Calculated properties

We ran PBEsol on Ta16Cu2Au2AlGa3 (space group I422) and found that its calculated band gap is 0.0 eV.

We ran SevenNet-l3i5+D3(BJ) (machine-learned potential) on CCl3F3Ge (space group C2/m) and found that its volume is 22 Å³ per atom.

When MgLaAgPb2 (space group I-4m2) is calculated with PET-MAD-S 1.6 (machine-learned potential) (remark: without LO-TO splitting), the top optical phonon is 224 cm⁻¹.

When ordered ZnSi0.25Ge0.75O3 (space group Cm) (+1% biaxial strain in the (010) plane) is calculated with r²SCAN, the calculated band gap is 3.3 eV.

When Cu4AgAl5 (space group P4/mmm) is calculated with r²SCAN, the lowest optical phonon at the zone centre (negative if imaginary) is 31.97 cm⁻¹.

When ScAgS2O8 (space group C2/m) is calculated with HSE06+BSE, the binding energy of the lowest direct exciton is 1.731 eV, the reflectance at 589 nm is 7.310 % and the refractive index at 589 nm is 1.741.

We ran HSE06 on Bi2TeO6 (space group Cmce) (at 6 GPa) and found that its onset of strong absorption (10 per μm) is 4.240 eV, its reflectance at 589 nm is 15.32 %, its refractive index at 589 nm is 2.286, its extinction coefficient at 589 nm is 0.000, its refractive index at 193 nm is 3.111 and its extinction coefficient at 193 nm is 1.099.

When TiSi2-type RuAl2 (-1% biaxial strain in the (001) plane) is calculated with TASK, the calculated band gap is 0.2 eV. In experiments on unstrained RuAl2 (Fddd), the band gap is 0.3 eV (polycrystal, 95% dense, Arrhenius fit of resistivity above 500 K).

When BaScGeF (space group P4/nmm) is calculated with PBEsol, the energy of formation is -1.8 eV per atom.

When Sn3Bi2Se3Te3 (space group C2/m) is calculated with r²SCAN, the shortest distance from Sn to its first shell of neighbours is 2.889 Å and the longest distance from Sn to its first shell of neighbours is 3.166 Å.

We ran PBEsol on CaGeO3 wollastonite (+2.4% biaxial strain in the (001) plane) and found that its mean electron mass is 0.44 electron masses.

We ran r²SCAN on Ba2HgAs2 (space group Cmc21) (-1.6% biaxial strain in the (001) plane) and found that its energy relative to the unstrained cell is 3.642 meV/atom and its mean in-plane stress, positive in tension is -1.084 GPa.

When B2O3-II is calculated with DD-PBE0, the calculated band gap is 12.5 eV. As measured, B2O3 (amorphous) has an optical gap of 7.2 eV (UV absorption edge).

We ran WC on BaB2HfO6 (space group R-3) and found that its calculated smallest direct gap is 4.784 eV.

When ordered Mg0.5Cd0.5S (space group P3m1) is calculated with GLLB-SC, the mean electron mass is 0.24 electron masses.

We ran EAM (force field) on Co2Pt3Cu2 (space group R3m) and found that its volume is 13 Å³ per atom.

We ran SOGGA11 on Co3Ge (space group Cmcm) (spins alternating (001) planes) and found that its density of states within about 0.2 eV of the Fermi level is 2.222 states/eV per atom, its largest spin moment on one atom is 0.556 μB and its energy relative to the ferromagnetic start is 101.5 meV per Co atom.

We ran HSEsol on a sheet of Pb4Se3Te and found that its calculated smallest direct gap is 1.533 eV.

When TiIrCuIn (space group F-43m) is calculated with optPBE-vdW, the volume is 16 Å³ per atom.

When MoCo2Cu (space group I4/mmm) is calculated with PBEsol, the lowest optical phonon at the zone centre (negative if imaginary) is 163.4 cm⁻¹.

When SnGe3Se3Te (space group Pm) (+2.4% biaxial strain in the (001) plane, other dimensions held) is calculated with LDA, the mean electron mass is 0.25 electron masses.

We ran SCAN on Al5InP2As4 (space group P3m1) (+2% uniaxial strain along [1-100]) and found that its mean electron mass is 0.34 electron masses.

When Ga4SbBi3 (space group R3m) is calculated with r²SCAN, the density of states within about 0.2 eV of the Fermi level is 0.046 states/eV per atom.

When Zr4HfAlN6 (space group C2/m) (+0.5% biaxial strain in the (001) plane) is calculated with HISS, the calculated band gap is 0.0 eV.